Calculated properties

Compound; Symmetry; System; experiment; Method; Remark; Atomic volume [Å³ per atom]
trigonal V2NiCoSb4; No. 164; -; -; PET-OMat-S (machine-learned potential); -; 18.5
orthorhombic InFe2Y2; No. 65; -0.8% isotropic strain within the (010) plane; -; DFT (r2SCAN); -; 20.6
Tl2PdF3Br; Amm2; -; -; SevenNet-l3i5 (machine-learned potential); -; 24.0
tetragonal TiZnCu2S4; No. 82; -; -; r2SCAN+D3(BJ); -; 18.5
orthorhombic ZrO2; No. 61; -; ZrO2 (P21/c): volume = 11.70 Å³/atom (diffraction); DFT (r2SCAN); -; 13.4
monoclinic Pb6STe5; No. 12; -; -; PET-OMat-S (machine-learned potential); -; 34.0
InGa3N4; R3m; -; -; DFT (PBEsol); -; 12.4
trigonal Hg4Cd2S3Se3; No. 156; -; -; PET-MAD-S 1.6+D3(BJ) (machine-learned potential); -; 27.2
orthorhombic Nb2B3; No. 63; -; -; PET-MAD-S 1.6 (machine-learned potential); -; 10.2
CoNi3Sn2; P-3m1; -3.6% biaxial strain in the (0001) plane; -; DFT (r2SCAN); -; 12.8
rhombohedral Al3BN4; No. 160; -; -; revTPSS; -; 9.4
Pt6CoSi7; P4/mmm; -; -; MACE-MPA-0 (machine-learned potential); doubtful: it relaxed to a cell whose proportions differ from the given one's by over 8%; 13.7
infinite-layer NiLaO2; -; external pressure of 15 GPa; -; DFT (PBEsol); doubtful; 11.7
monoclinic Ge2Sn2TeSSe2; No. 8; external pressure of 0.5 GPa; -; rev-vdW-DF2; -; 25.5
orthorhombic ordered Cs0.5Rb0.5F2; No. 65; -; -; DFT (r2SCAN); -; 20.0
TiGeSe4O12; P-1; -; -; DFT (PBEsol); -; 14.9
trigonal Ga3InN2As2; No. 156; -; -; PET-OMAD-S (machine-learned potential); -; 17.8
Ga7N3P3As; Imm2; -; -; DFT (r2SCAN); -; 16.3
cubic ZnFeSr2O6; No. 225; external pressure of 6 GPa; -; MACE-MPA-0 (machine-learned potential); -; 11.5
tetragonal Mo2Pb2NO5; No. 123; -; -; MACE-MPA-0 (machine-learned potential); -; 13.7
monoclinic Ni3ZrGe2Si2; No. 6; -; -; DFT (r2SCAN); -; 14.3
WRuNi2; I4/mmm; -; -; PET-OMat-S (machine-learned potential); -; 12.8
orthorhombic Pb4SSeTe2; No. 74; Imma configuration, 62% heteroatomic pairs; -; DFT (r2SCAN); -; 31.6
tetragonal Ag4SrGe3; No. 123; -; -; HSE12s+SOC; -; 21.0